| Compound | Space group | Case | Method | Remark | EA [eV] | lab value |
|---|---|---|---|---|---|---|
| GeSSe | - | neutral S antisite on the Se site in a sheet, 36 atoms/cell | HSE06 hybrid DFT | doubtful | 5.79 | - |
| (100) AlGa₂PAs₂ surface | I4̄m2, tetragonal | film thickness 5.9 Å | PW91 | - | 4.99 | - |
| (100) GaInS₂ surface | Pmn2₁, orthorhombic | film thickness 5.7 Å | GGA-PBEsol | - | 4.81 | - |
| rock-salt NaCl | Fm-3m | (110) surface, 6.0 Å film | GGA-PBE | - | 2.07 | NaCl (Fm-3m): electron affinity 0.5 eV |
| (100) Ti₂ZrHfO₈ surface | I4̄m2, tetragonal | film thickness 3.4 Å | GGA-PBE | - | 3.75 | - |
| (112̄0) SnGe₃ surface | R3m, rhombohedral | 8.3-Å-thick slab passivated with hydrogen | DFT-LDA | - | 3.74 | - |
| (010) AlIn₃P₂As₂ surface | Cm, monoclinic | film thickness 8.3 Å | GGA-PBEsol | - | 4.03 | - |
| RbNaHI | P4mm | (110) surface, 12.3 Å film | GGA-PBE | - | 1.54 | - |
| GaInSeTe | R3m, rhombohedral | two-dimensional structure, number of layers: 2 | SCAN | doubtful | 3.62 | - |
| α-SnSe | Pnma | sheet, 2 layers | HSE06@PBE | - | 3.37 | SnSe (orthorhombic (GeS-type, Pnma)): electron affinity 4.03 eV ((100) face, photoemission plus optical absorption) |
| ReNa₂I₃Br₃ | - | two-dimensional structure | GGA-PBEsol | - | 5.13 | - |
| wurtzite BeSe | P63mc | (11-20) surface, 14.6 Å film | GGA-PBE | - | 2.83 | - |
| LiOH | P4/nmm | sheet, 3 layers | PBEsol+D3(BJ) | - | 0.97 | - |
| Pt3S2Se4 | C2/m | sheet, 2 layers | DFT-LDA | - | 4.95 | - |
| GeC | P63/mmc | sheet, 4 layers | rev-vdW-DF2 | - | 4.49 | - |
| (112̄0) GeSi₃ surface | R3m, rhombohedral | 11.6-Å-thick slab passivated with hydrogen | HSE06@PBE | - | 3.35 | - |
| (110) rock-salt LiCl surface | Fm3̄m, cubic | film thickness 9.0 Å | MS2 | - | 1.31 | - |
| (100) SiGe surface | C2/c, monoclinic | 9.6-Å-thick slab passivated with hydrogen | HSE06@PBE | - | 3.28 | - |
| (100) GaIn₂As₃ surface | I4̄m2, tetragonal | film thickness 4.2 Å | GGA-PBEsol | - | 3.94 | - |
| Ga₂AlIn₃Se₆ | - | two-dimensional structure | r2SCAN meta-GGA | doubtful | 4.45 | - |
| (100) GeSi₃O₈ surface | Cmmm, orthorhombic | film thickness 9.1 Å | r2SCAN meta-GGA | - | 4.61 | - |
| BiSbTe2Se | - | sheet | DFT-LDA | doubtful | 4.68 | - |
| (112̄0) α-GaCuO₂ surface | - | film thickness 7.4 Å | r2SCAN meta-GGA | - | 3.77 | - |
| (001) clinopyroxene MgGeO₃ surface | - | film thickness 7.7 Å | HSEsol | doubtful: the cells may differ in a second way, such as a distortion that only some of them made, so their differences needn't come from the stated change | 4.33 | - |